Q: What does GGA-PBEsol give for Ta2Ru3 (space group I4/mmm)?
A: The formation energy is -0.21 eV/atom.

Task: estimate the PET-OMat-S (machine-learned potential) result for tetragonal Ba₂InO₃Br (space group P4/nmm) (-2% biaxial strain in the (001) plane).
Answer: energy relative to the unstrained cell 6.238 meV/atom and mean in-plane stress, positive in tension -2.572 GPa

Q: What does GGA-PBEsol give for InAl2NAs2 (space group P3m1) (+1.5% biaxial strain in the (0001) plane)?
A: The energy relative to the unstrained cell is 4.513 meV/atom and the mean in-plane stress, positive in tension is 2.438 GPa.

Q: What does DD-PBE0 give for monoclinic PbTi₄O₉ (space group C2)?
A: The calculated band gap is 4.69 eV.

Q: What does AM05 give for monoclinic Al₄GaNPAs₃ (space group Cm)?
A: The calculated smallest direct gap is 0.526 eV.

Q: What does HSE06 give for tetragonal Ti₂CuGe (space group P4/mmm) (-1% biaxial strain in the (001) plane) (remark: without LO-TO splitting)?
A: The highest zone-center phonon is 339 cm-1.

Q: What does r²SCAN give for orthorhombic CdZnS₂ (space group Pmn2₁) (remark: without LO-TO splitting)?
A: The highest zone-center phonon is 321 cm-1.

Task: estimate the PET-OMat-S (machine-learned potential) result for B3N2P (space group I-4m2).
Answer: formation energy -0.53 eV/atom

Task: estimate the GGA-PBEsol result for Ag2ScF5 (space group Immm) (at 6 GPa).
Answer: volume 13.1 Å³/atom

Task: estimate the PBEsol+DMFT result for trigonal SrNiTeO₆ (space group P312).
Answer: largest lasting moment of a d shell in the paramagnet 0.000 μB and largest instantaneous moment of a d shell 1.174 μB

Q: What does vdW-DF3-opt1 give for orthorhombic HfGe₂ (space group Cmcm) (-3% biaxial strain in the (010) plane)?
A: The volume is 16.9 Å³/atom.
Measurements on unstrained HfGe2 (Cmcm) find a volume of 18.03 Å³/atom (diffraction).

Q: What does GGA-PBEsol give for YAg2GaS4 (space group I-4)?
A: The volume is 23.2 Å³/atom.

Task: estimate the PET-MAD-S 1.6+D3(BJ) (machine-learned potential) result for tetragonal NaLiCdSnTe₄ (space group I-4).
Answer: bulk modulus 25 GPa

Q: What does GGA-PBEsol give for tetragonal Pd₂Al (space group I4/mmm)?
A: The volume is 14.1 Å³/atom.

Q: What does r²SCAN give for trigonal BeHg₇SSe₇ (space group P3m1)?
A: The lowest optical phonon at the zone centre (negative if imaginary) is 13.01 cm⁻¹.

Q: What does PET-OMAD-S (machine-learned potential) give for cubic Li₂MgZn (space group Fm-3m)?
A: The bulk modulus is 32 GPa.